C₂CoMn (space group Pm) by RPA@PBEsol (remark: doubtful: it includes the strain energy of another functional's geometry) → formation energy 0.5 eV per atom
C2H2N2S (space group Pnma), at 2 GPa by rVV10 → lowest optical phonon at the zone centre (negative if imaginary) 32.05 cm⁻¹
cubic O₃SrV, +6.75% [110]/[001] shear strain by HSE06 → net magnetic moment 0.2 μB per atom
CoLiPbZr (space group P4₂22) by PBEsol → net magnetic moment 0.1 μB per atom
rocksaline MgMoN₂, +4.5% [112̄0]/[0001] shear strain by mTASK → onset of strong absorption (10 per μm) 2.393 eV, reflectance at 589 nm 34.38 %, refractive index at 589 nm 3.832, extinction coefficient at 589 nm 0.104, refractive index at 193 nm 2.965, extinction coefficient at 193 nm 1.762
HfTiPt9In (space group I4/mmm), at 2 GPa by r2SCAN → lattice constant a 5.617 Å, lattice constant c 23.83 Å, density 18.52 g/cm³, mean distance to the nearest neighbour 2.756 Å, shortest distance from Ti to its first shell of neighbours 2.717 Å, longest distance from Ti to its first shell of neighbours 2.824 Å
full-Heusler Fe₂SnTi by LDA → volume 13 Å³ per atom [experiment: volume 14.01 Å³/atom (diffraction)]
cubic double perovskite Ba₂MgO₆W by r2SCAN → computed smallest direct gap 3.332 eV